* Cr2MoAg12 (I4/m): MVS magnetic moment 0.57 μB per atom
* NiCoZr₂ (Amm2), -2% uniaxial strain along [001]: r2SCAN meta-GGA a 4.088 Å, lattice parameter b 3.266 Å, c-axis length 9.715 Å, ρ 7.682 g cm⁻³, mean distance to the closest neighbouring atom 2.641 Å, shortest center-to-vertex distance in the Zr coordination polyhedron 2.658 Å
* spinel In₂CdO₄, at 12 GPa: SevenNet-l3i5 (machine-learned potential) V/N 13.4 Å³ per atom; vs experiment: In2CdO4 (Fd-3m) at ambient pressure: volume 13.75 Å³/atom (diffraction)
* Ni₅CoO₈ (F4̄3m), -2% biaxial strain in the (111) plane: r2SCAN meta-GGA (remark: doubtful: the cells may be in different spin or electronic states, so their differences needn't come from the stated change) magnetic moment 0.64 μB per atom
* C₃H₆N₈ (P1̄): PBEsol+D3(BJ) theoretical Eg^dir 3.984 eV
* SbB3N2P2 (P3m1): DFT (PBEsol) V/N 11.1 Å³ per atom
* SnZn₂K₂Rb₂Si (Amm2): r2SCAN meta-GGA V/N 35.0 Å³ per atom
* InAgTe₂ (I4̄2d), at 1 GPa: HSE06 hybrid DFT V/N 33.4 Å³ per atom; vs experiment: InAgTe2 (I-42d) at ambient pressure: volume 33.02 Å³/atom (diffraction)
* VSn2TaTe7Se (Pm), at 2 GPa: PBEsol+DMFT theoretical electronic band gap 0.00 eV
* MnAg₂F₆ (C2/m): PBEsol+SOC largest on-site spin moment 2.766 Bohr magnetons, magnitude of the largest atomic orbital magnetic moment 0.031 Bohr magnetons
* Cd4S2SeTe (P3m1), -3% uniaxial strain along [0001], other dimensions held: r2SCAN meta-GGA ΔE vs. the undeformed cell 7.419 meV per atom, uniaxial stress σ (positive in tension) -2.514 GPa
* Ti2TaMoNi2 (P4mm): EAM (force field) (remark: doubtful: it relaxed to a cell whose proportions differ from the given one's by over 8%) softest optical mode frequency at q = 0 (negative if unstable) 97.10 cm⁻¹